Computed values

With DFT-r2SCAN, we obtain for Li2Mn3GaO8 [R-3m] (at 16 GPa) a total magnetic moment per atom of 0.6 μB per atom.
Calculations on Ti3PtSi4 [P21/m] (+2.4% uniaxial strain along [100]) with DFT-PBEsol yield an average DOS within approximately ±0.4 eV of the Fermi level of 0.520 states/eV per atom.
Calculations on B1 ZnO (-0.5% biaxial strain in the (001) plane) with DFT-HSE06 yield a theoretical smallest valence-to-conduction band gap at the same k-point of 3.923 eV. In the lab, unstrained ZnO (P63mc) shows a band gap of 3.2 eV (300 K).
With DFT-PBE, we obtain for Nb3Mn8Si [P3m1] a mean atomic volume of 13 Å3/atom.
With DFT (LDA), we obtain for MnZnO3 [R32] (remark: doubtful) an effective mass of electrons of 3.02 mₑ.
Calculations on Rb6CoGe2O8 [P-1] with DFT-r2SCAN yield a highest spin moment of any atom of 2.620 Bohr magnetons.
Calculations on Ni3Ga [Pm-3m] with DFT-PBE yield a density of 8.860 g cm⁻³, a mean nearest-neighbour distance of 2.535 Å, a length of lattice vector a of 3.585 Å and a ⟨d_NN⟩ (Ga site, 12-fold coordination) of 2.535 Å. When it is measured, a = 3.585 Å (AuCu3 type).
Calculations on MnRhNiSn [F-43m] (at 10 GPa) with SevenNet-0 (machine-learned potential) yield a mean atomic volume of 14 Å3/atom.
With MACE-MPA-0 (machine-learned potential), we obtain for ZrSi2O6 [C222] a mean atomic volume of 17 Å3/atom.
With DFT-r2SCAN, we obtain for ZrVC2 [C2/m] an enthalpy of formation of -0.7 eV atom⁻¹.
With DFT-PBE, we obtain for K3PS2Se2 [Fmm2] a mean atomic volume of 31 Å3/atom.
With DFT-PBE, we obtain for HfSnSiGeO8 [Cm] an enthalpy of formation of -2.2 eV atom⁻¹.
Calculations on CdZn5O6 [P3m1] with PET-OMAD-S (machine-learned potential) yield a mean atomic volume of 12 Å3/atom.
Calculations on YGaPSb [Pmm2] with DFT-PBEsol yield an enthalpy of formation of -0.4 eV atom⁻¹.
Calculations on BaSrNb2O6 [P4/mmm] (-2.25% biaxial strain in the (001) plane, other dimensions held) with DFT-PBE yield a DOS(E_F) of 0.247 states/eV per atom.
Calculations on Sr2Cu3O4Br2 [I4/mmm] (+1% uniaxial strain along [001], other dimensions held) with DFT-PBEsol yield a mean nearest-neighbour distance of 2.276 Å, a smallest first-neighbour distance of strontium of 2.608 Å and a longest Sr bond length in the first coordination shell of 2.608 Å.
With PBE+D3(BJ), we obtain for Ga5Al3Se8 [P3m1] (+2% biaxial strain in the (0001) plane, other dimensions held) a theoretical smallest valence-to-conduction band gap at the same k-point of 0.860 eV.
Calculations on Fe2Pt3PdNi2 [Pmm2] (-2.4% uniaxial strain along [001]) with DFT (LDA) yield an average DOS within approximately ±0.2 eV of the Fermi level of 0.975 states/eV per atom, a DOS spin polarization near E_F of -53.01 % and a highest spin moment of any atom of 3.122 Bohr magnetons.
Calculations on SnGe3Se4 [C2/m] (+0.5% biaxial strain in the (001) plane) with WC yield a strain energy per atom of 0.418 meV/atom and a mean biaxial stress (tension positive) of 0.567 GPa.
With DFT-PBEsol, we obtain for KBaFe4As4 [C2/m] (+1.5% biaxial strain in the (100) plane) a longest As bond length in the first coordination shell of 2.307 Å and an out-of-plane strain normal to (100) of -2.643 %.
With DFT-PBE, we obtain for Ga5AlP6 [P3m1] (+1% uniaxial strain along [1-100]) an effective mass of electrons of 0.17 mₑ.
With DFT-PBE, we obtain for rock-salt LiCl [Fm-3m] (+1.6% uniaxial strain along [001]) (remark: without LO-TO splitting) a highest Γ-point phonon frequency of 180 cm-1. Experimentally, LiCl (Fm-3m) has a highest zone-centre phonon of 201 cm⁻¹ (film, far-infrared transmission).
Calculations on Sc2GaAl [Cmmm] with optB86b-vdW yield an average DOS within approximately ±0.2 eV of the Fermi level of 0.594 states/eV per atom and an average electron speed at the Fermi level of 3.108 10⁵ m/s.
Calculations on orthorhombic-I HfO2 [Pbca] with DFT-PBEsol yield a longest O bond length in the first coordination shell of 2.207 Å.